## GaAl2AsSb2 (P3m1, #156)
r²SCAN results
ΔHf: -0.35 eV per atom

## BHfN2Cl (I-4m2, #119)
LDA results
volume: 13.0 A^3/atom

## ScNb3 (P2/m), -3% uniaxial strain along [100]
PBE results
volume: 19.1 A^3/atom

## VMo3S6Se2 (Pm, #6)
GFN1-xTB (tight binding) results
remark: doubtful: it relaxed to a cell whose proportions differ from the given one's by over 8%
volume: 17.4 A^3/atom

## Zr2CO (R-3m, #166)
PBEsol results
DOS near EF (about ±0.2 eV): 0.298 states/eV per atom
Fermi-surface average of vF: 6.849 10⁵ m/s

## CuGaBr4, freestanding sheet, under an in-plane biaxial strain of +1%
optB88-vdW results
conduction band minimum below the vacuum level: 5.19 eV

## PbAs2Sb2O9 (I4/mmm, #139), under 5 GPa
PBE results
calculated E_gap: 0.00 eV

## Zr2FeCo3 (R-3m, #166)
PBEsol results
total magnetic moment per atom: 0.53 Bohr magnetons per atom

## RbNiI3 (P63/mmc, #194)
PBE results
volume: 38.2 A^3/atom

## ZnNiF5 (P21/c, #14)
PBE+U results
total magnetic moment per atom: 0.00 Bohr magnetons per atom

## Ru2Co2PdNi3 (Pmm2, #25)
PBEsol results
volume: 11.7 A^3/atom

## Pb6S5Se (P-3m1), +1.2% biaxial strain in the (0001) plane
PET-OMat-S (machine-learned potential) results
ΔE vs. the undeformed cell: 1.579 meV per atom
mean in-plane stress σ∥ (positive = tensile): 0.769 GPa

## ordered Hg0.5Zn0.5Se (P63mc, #186)
r²SCAN results
volume: 26.0 A^3/atom

## Na2TaNbO6 (P4mm, #99)
PBE results
volume: 12.7 A^3/atom

## GdS (Fm-3m)
PBEsol results
remark: not the ground state
incompressibility: 94 GPa
experiment: bulk modulus 120 GPa

## WMoS3Te (P3m1, #156), -3% (0001) biaxial strain
PBE+D3(BJ) results
ΔE vs. the undeformed cell: 29.78 meV per atom
mean in-plane stress σ∥ (positive = tensile): -8.737 GPa

## Li2NbSe2 (P-4m2, #115)
PBEsol results
volume: 20.5 A^3/atom

## PbSnPF (Amm2, #38), under 4 GPa
PBEsol results
DOS near EF (about ±0.2 eV): 0.260 states/eV per atom
Fermi-surface average of vF: 5.878 10⁵ m/s

## Cd3SSeTe (P3m1, #156), +3% biaxial strain in (0001), no Poisson relaxation
PET-OMat-S (machine-learned potential) results
remark: without LO-TO splitting
highest optical phonon frequency at Γ: 239 cm-1

## Ga4Al2P5As (Pmm2, #25), under 3 GPa
r²SCAN0+D4 results
calculated E_gap: 2.87 eV

## WMo2S6 (Cm, #8)
PBE+D3(BJ) results
volume: 17.2 A^3/atom

## W2MoO9 (Cmmm, #65), uniaxially strained by +2% along [100]
PBE results
cell length a: 7.609 angstrom
lattice parameter b: 12.83 angstrom
c lattice constant: 3.826 angstrom
ρ_calc: 5.402 g/cc
average nearest-neighbor distance: 1.920 angstrom
shortest Mo nearest-neighbour distance: 1.913 angstrom

## BaPbPI (Pmm2, #25)
rev-vdW-DF2 results
lowest optical-branch frequency at the BZ center (negative for an imaginary mode): -34.35 cm-1

## ordered Ga0.75Al0.25N (Pm, #6), -2.25% (001) biaxial strain
r²SCAN results
calculated E_gap: 3.01 eV
experiment: Ga0.75Al0.25N (alloy, P63mc): band gap 3.95 eV (film, 106 nm, 300 K, spectroscopic ellipsometry)